DFT results

Calculations on Hf3WAl2C2 [P3m1] with DFT-r2SCAN yield a K0 of 162 GPa. Calculations on Pt2Si [I4/mmm, no. 139] (at 5 GPa) with DFT-PBEsol yield a K0 of 255 GPa. With DFT-PBEsol, we obtain for TiVRu2 [Fm-3m] a K0 of 254 GPa. With DFT-PBEsol, we obtain for BaSrNBr [P2/m, no. 10] a K0 of 46 GPa. Measurements on unstrained BaTe (Fm-3m) find a bulk modulus of 29.4 GPa. With DFT-PBEsol, we obtain for rock-salt BaTe [Fm-3m] (+2% biaxial strain in the (110) plane) a K0 of 29 GPa. Calculations on Li2PdIn [F-43m, no. 216] with PET-OMAD-S (machine-learned potential) yield a K0 of 65 GPa. With DFT-PBEsol, we obtain for L21 TiCu2Al (at 8 GPa) a K0 of 182 GPa. In the lab, CuInTe2 (chalcopyrite, I-42d) at ambient pressure shows a bulk modulus of 36 GPa. With DFT-PBEsol, we obtain for CuInTe2 [I-42d] (at 3 GPa) a K0 of 65 GPa. Calculations on CsRb3Br4 [Pm-3m, no. 221] with DFT-PBE yield a K0 of 11 GPa. Measurements on TiSi2 (Fddd) at ambient pressure find a bulk modulus of 148.9 GPa (single crystal, Hill average of Nakamura's measured elastic constants). With DFT-PBEsol, we obtain for C54 TiSi2 [Fddd] (at 12 GPa) a K0 of 202 GPa. In the lab, unstrained TiN (Fm-3m) shows a bulk modulus of 277 GPa. With DFT-PBEsol, we obtain for TiN [Fm-3m, no. 225] (with the lattice vectors of TiC) a K0 of 228 GPa. With DFT (LDA), we obtain for MgZnSSe [P3m1] a K0 of 65 GPa. As measured, HfC (Fm-3m) has a bulk modulus of 242 GPa (B1 NaCl, 298 K). With DFT-PBEsol, we obtain for rock-salt HfC [Fm-3m] a K0 of 249 GPa. With DFT-PBEsol, we obtain for TiWN2 [P-6m2] a K0 of 341 GPa. With DFT-PBEsol, we obtain for NbIr3 [Pm-3m, no. 221] a K0 of 349 GPa. Calculations on CdHgTe2 [R3m, no. 160] with DFT-PBEsol yield a K0 of 42 GPa. Calculations on CuAl [R-3m, no. 166] with DFT-PBEsol yield a K0 of 115 GPa. Calculations on Mg4SiGe [P4/mmm, no. 123] with DFT (LDA) yield a K0 of 58 GPa. With DFT-PBEsol, we obtain for GaAl2PN2 [P3m1, no. 156] a K0 of 130 GPa. With DFT-PBEsol, we obtain for AlB2P2As [I-4m2, no. 119] a K0 of 124 GPa. With MACE-MPA-0 (machine-learned potential), we obtain for HfTaC2 [P4/mmm] (1 + 1 superlattice) a K0 of 329 GPa. Calculations on ScGaAl2N4 [I-4, no. 82] with DFT-PBEsol yield a K0 of 181 GPa. Calculations on fluorite-type LuH2 [Fm-3m, no. 225] with DFT-PBEsol yield a K0 of 98 GPa. With DFT-PBEsol, we obtain for Sr2CuO3 [Immm, no. 71] a K0 of 108 GPa.